First-principles data

Zr3AlC (space group Cmcm, orthorhombic), pH: 2
functional: a Pourbaix diagram (r2SCAN, with tabulated energies of ions and oxides)
Pourbaix decomposition energy at pH 2 and 0.4 V: 5.27 eV atom⁻¹
proportion of atoms other than O and H forming aqueous or gaseous species at 0.4 V and pH 2: 40 %
V(O-containing solid products)/V(parent) at pH 2, E = 0.4 V: 1.2